When CuSe (copper(II) selenide) in P4/nmm is calculated with r2SCAN+rVV10, the a is 3.742 Å, the length of lattice vector c is 5.382 Å, the ρ is 6.279 g/cm^3 and the mean NN distance is 2.413 Å. In the lab, CuSe (klockmannite (α), P63/mmc) shows a density of 5.99 g/cm³.

We ran r²SCAN on Ba₂ScNbO₆ in P4/mmm (remark: doubtful: it includes the strain energy of another functional's geometry) and found that its ΔH_f is -3.38 eV/atom.

When In₂AlN₃ in Immm (lattice fixed to that of Sc₂AlN₃) is calculated with PBEsol (remark: doubtful), the m_e* is 0.30 m_0.

We ran PET-OMat-S (machine-learned potential) on tetragonal rutile tin dioxide (+3% biaxial strain parallel to (001)) (remark: without LO-TO splitting) and found that its highest-frequency Γ mode without LO–TO splitting is 655 1/cm. As measured, unstrained SnO2 (rutile, P42/mnm) has a highest zone-centre phonon of 777 cm⁻¹ (single crystal, B2g mode).

When cubic STO is calculated with GW (G0W0 from PBE) (remark: doubtful: the step to a band edge, which was taken from another method's bands, may not hold here), the calculated minimum direct energy gap is 3.566 eV. Measurements on it find a smallest direct gap of 3.75 eV (cubic perovskite, Γ-Γ).

We ran Tersoff (force field) on SiGe in R-3m (remark: without LO-TO splitting) and found that its highest-frequency Γ mode without LO–TO splitting is 506 1/cm. In experiments on Si0.5Ge0.5 (diamond-type random alloy, Fd-3m), the highest zone-centre phonon is 490 cm⁻¹ (film, 300 K, Raman scattering).

We ran PBEsol on SnS (tin monosulfide) in Pnma (remark: doubtful: the k-points may have missed a band edge, or a crossing of bands) and found that its calculated band gap is 0.61 eV. In the lab, SnS (Pnma) shows a band gap of 1.16 eV (orthorhombic (GeS-type, Pnma), single crystal, 20 K, x-polarised optical absorption).

When HfPtS₄ in P2/m is calculated with rev-vdW-DF2, the m_e* is 0.42 m_0.

We ran rigid-ion Morse (force field) on SrBaZr₂O₆ in P4/mmm (applied [001]–[100] shear of +4.5%) and found that its total energy per atom referenced to zero strain is 6.987 meV atom⁻¹ and its shear stress component is 3.423 GPa.

We ran r2SCAN+rVV10 on SnGeSi₂O₈ in Pmmm and found that its m_e* is 0.32 m_0.

We ran r²SCAN on a sheet of KBiCl4 and found that its ionization potential is 7.66 eV.

When ordered Sc₀.₅Al₀.₅N in R3̄m is calculated with PBEsol, the a is 3.032 Å, the length of lattice vector c is 14.68 Å, the ρ is 4.261 g/cm^3, the mean NN distance is 2.111 Å, the shortest N nearest-neighbour distance is 2.085 Å and the distance from nitrogen to the furthest atom in its first coordination sphere is 2.189 Å.

When an atomically thin sheet of ordered Ge₀.₅Sn₀.₅I₂ (in-plane ε_xx = ε_yy = -0.75%) is calculated with HSE06+D3(BJ), the calculated minimum direct energy gap is 3.034 eV.

When Y2HfTiO7 in Cm (at 2.5 GPa) is calculated with r²SCAN, the a is 25.52 Å, the unit-cell edge length b is 3.715 Å, the length of lattice vector c is 5.755 Å, the ρ is 6.294 g/cm^3, the mean NN distance is 1.981 Å and the shortest Y nearest-neighbour distance is 2.178 Å.

When WMo₂N₃ in P3̄m1 is calculated with PBEsol, the V/N is 9.9 Å^3/atom.

We ran PBE on CuBiSe2 in R3m and found that its DOS within ~0.2 eV of E_F is 0.420 states/eV per atom and its Fermi velocity averaged over the Fermi surface is 4.170 10⁵ m/s.

We ran LDA on CoAl₃Cu₂ in P4mm (pressure: 1.5 GPa) and found that its DOS within ~0.2 eV of E_F is 0.498 states/eV per atom.

We ran rev-vdW-DF2 on TaNbMo3 in Cm (-2% uniaxial strain along [010]) and found that its V/N is 16.3 Å^3/atom.

When Cs2SiS4 in C2/m (on the lattice of Cs2SiSe4) is calculated with PBEsol, the mean NN distance is 2.515 Å and the d_avg (S site to first-shell neighbours) is 2.132 Å.

We ran PBEsol on Zn₂VGe₂ in Imm2 (remark: doubtful: the run may have ended in a false, metastable or unconverged electronic or spin state) and found that its net magnetic moment μ is 0.20 μB/atom.

We ran optB88-vdW on β′-AgZn and found that its DOS within ~0.2 eV of E_F is 0.246 states/eV per atom and its Fermi velocity averaged over the Fermi surface is 14.77 10⁵ m/s.

We ran LDA on Bi₂O₂Se (bismuth oxyselenide) in I4/mmm and found that its calculated minimum direct energy gap is 1.221 eV.

When fluorite-type cobalt disilicide (-1.6% biaxial strain parallel to (001)) is calculated with PBEsol (remark: without LO-TO splitting), the highest-frequency Γ mode without LO–TO splitting is 360 1/cm.

We ran RPBE on eta-Hf3N2 in R-3m (-2% uniaxial strain along [0001]) and found that its calculated band gap is 0.00 eV.